Calculations on tetragonal YCuOTe (P4/nmm) with GGA-PBEsol yield a bulk modulus of 84 GPa.

Calculations on trigonal BeZnSeTe (P3m1) with GGA-PBEsol (remark: doubtful: the differences between the cells may be largely numerical noise or rounding) yield a lowest optical phonon at the zone centre (negative if imaginary) of 59.85 cm⁻¹.

Calculations on trigonal TiSnO (P3m1) with r²SCAN+rVV10 yield a density of states within about 0.2 eV of the Fermi level of 0.431 states/eV per atom and a mean Fermi velocity of 4.487 10⁵ m/s.

With PET-OMat-S (machine-learned potential), we obtain for orthorhombic Ru₂Ir₂Co (Immm) a shear modulus (Hill average) of 178.7 GPa, a Young's modulus (Hill average) of 441.3 GPa, a Poisson's ratio (Hill average) of 0.235, a longitudinal speed of sound in a polycrystal of 5.699 km/s, a transverse speed of sound in a polycrystal of 3.356 km/s and an elastic Debye temperature of 464.9 K.

With HSE12s+SOC, we obtain for LuSi (Cmcm) (on the lattice of ScSi) a density of states within about 0.2 eV of the Fermi level of 0.358 states/eV per atom and a mean Fermi velocity of 6.099 10⁵ m/s.

Calculations on monoclinic Nb₉Fe₂Ru (C2/m) (+1% biaxial strain in the (001) plane) with r²SCAN+SOC yield a density of states within about 0.4 eV of the Fermi level of 0.693 states/eV per atom, an energy relative to the unstrained cell of 2.958 meV/atom and a mean in-plane stress, positive in tension of 2.873 GPa.

Calculations on GaO (Imm2) with GGA-PBEsol (remark: without LO-TO splitting) yield a highest zone-center phonon of 620 cm-1.

With GGA-PBEsol, we obtain for monoclinic Zn₄STe₃ (C2/m) a density of states within about 0.2 eV of the Fermi level of 0.343 states/eV per atom.

Calculations on Y3InO (Pm-3m) with mBEEF yield a formation energy of -1.56 eV/atom.

With TM, we obtain for HfVGa (P4/nmm) a volume of 16.5 Å³/atom.

In the lab, SrF2 (Fm-3m) shows a volume of 15.54 Å³/atom (diffraction). Calculations on SrF2 (Pnma) with GGA-PBEsol yield a volume of 14.5 Å³/atom.

With GGA-PBEsol, we obtain for trigonal PdAuIn₂ (P3̄m1) a formation energy of -0.35 eV/atom.

With r²SCAN, we obtain for monoclinic KHS (P2₁/m) (-2.4% biaxial strain in the (001) plane) a lowest optical phonon at the zone centre (negative if imaginary) of 55.55 cm⁻¹, a mean electronic relative permittivity of 2.761 and a long-wavelength refractive index (mean over directions) of 1.662.

With r²SCAN+D4, we obtain for monoclinic Cs₃KLi₂P₂ (Pm) a static dielectric constant of 14.3.

With HSE, we obtain for trigonal TaTi₄CN₄ (P3m1) a magnetic moment of 0.19 μB/atom.

With vdW-DF-cx, we obtain for orthorhombic BaMnSnSb (Cmcm) a density of states within about 0.4 eV of the Fermi level of 0.654 states/eV per atom, a spin polarisation near the Fermi level of -28.67 % and a largest spin moment on one atom of 3.763 μB.

Experiment gives unstrained Au3Cu (Pm-3m) a volume of 15.58 Å³/atom (diffraction). With DFT-LDA, we obtain for Au3Cu (Pm-3m) (-1% biaxial strain in the (110) plane) a volume of 15.2 Å³/atom.

With r²SCAN+rVV10, we obtain for CaRuO4 (I41/a) (-1% biaxial strain in the (001) plane) a volume of 12.5 Å³/atom.

In the lab, unstrained SiC (F-43m) shows a volume of 10.35 Å³/atom (diffraction). Calculations on 3C-SiC (F4̄3m) (+3% biaxial strain in the (111) plane) with LAK yield a volume of 11.0 Å³/atom.

Calculations on tetragonal Rb₂PdF₅ (P4/mmm) (at 2.5 GPa) with GGA-PBEsol yield a volume of 17.4 Å³/atom.

With GW (G₀W₀@HSE06), we obtain for rhombohedral HfSeH₂ (R3m) (-2.25% biaxial strain in the (0001) plane, other dimensions held) a theoretical band gap of 1.33 eV.

With TASK, we obtain for rhombohedral RbAuH₂ (R3̄m) a theoretical band gap of 5.28 eV.

Calculations on Ca2YS3 (P-3m1) (+3% uniaxial strain along [0001]) with GGA-PBEsol yield a volume of 21.7 Å³/atom.

With WC, we obtain for CsAu2F3 (Immm) (on the lattice of CsAg2F3) a density of states within about 0.2 eV of the Fermi level of 0.311 states/eV per atom.

With r²SCAN, we obtain for tetragonal BaHfN₂ (I4̄2d) a formation energy of -1.58 eV/atom.

With GGA-PBEsol, we obtain for cubic PtRu₃ (Pm3̄m) (on the lattice of PtCu3) a density of states within about 0.2 eV of the Fermi level of 0.828 states/eV per atom, a mean Fermi velocity of 7.171 10⁵ m/s, a Drude plasma energy (mean over directions) of 9.971 eV and a resistivity times mean free path, ρλ (mean over directions) of 3.761 10⁻¹⁶ Ω m².

Calculations on NbWAl (I4mm) (on the lattice of VWAl) with rev-vdW-DF2 yield a density of states within about 0.2 eV of the Fermi level of 0.526 states/eV per atom and a mean Fermi velocity of 4.142 10⁵ m/s.

Calculations on orthorhombic HfTiN₂ (Pmmn) with GGA-PBEsol yield a density of states within about 0.2 eV of the Fermi level of 0.358 states/eV per atom, a shear modulus (Hill average) of 178.3 GPa, a Young's modulus (Hill average) of 440.9 GPa, a Poisson's ratio (Hill average) of 0.236, a longitudinal speed of sound in a polycrystal of 7.145 km/s and a transverse speed of sound in a polycrystal of 4.199 km/s.

Calculations on Mg6SeTe5 (R3) (+1% biaxial strain in the (10-10) plane) with rev-vdW-DF2 yield a theoretical band gap of 2.13 eV.

With GGA-PBEsol, we obtain for NaAcPb2Se2S2 (Imm2) an electron effective mass of 0.15 m_e.

Calculations on trigonal Mg₂Hg₄Se₅Te (P3m1) with HISS yield a volume of 29.0 Å³/atom.

With SOGGA, we obtain for trigonal ZrTaSnS₆ (P3m1) (remark: doubtful: it includes the strain energy of another functional's geometry) a formation energy of -0.98 eV/atom.